compound & symmetry & system & theory & theoretical energy band gap [eV] & experiment \\
\hline
cubic O$_3$SrTi & Pm$\bar{3}$m & - & DFT (LDA) & 1.80 & band gap = 3.2 eV (powder, photoelectrochemical photocurrent spectrum) \\
LuB6 & Pm-3m & - & optB86b-vdW & 0.00 & - \\
AlSc$_2$ & - & film, in (10$\bar{1}$0) orientation,, thickness ≈ 13 Å, Li substituted for the outermost Sc & DFT-PBE & 0.00 & - \\
Sb2Te3 & R-3m & sheet, 1 layer & LDA (VWN) & 0.70 & bulk Sb2Te3 (rhombohedral tetradymite-type, R-3m): band gap = 0.24 eV (300 K, tunnelling spectroscopy) \\